Computed values

- orthorhombic HfTe5 (hafnium pentatelluride) (space group Cmcm, No. 63): B3LYP computed VBM–CBM gap 0.38 eV [measured: band gap 0.03 eV (single crystal, Arrhenius fit of resistivity)]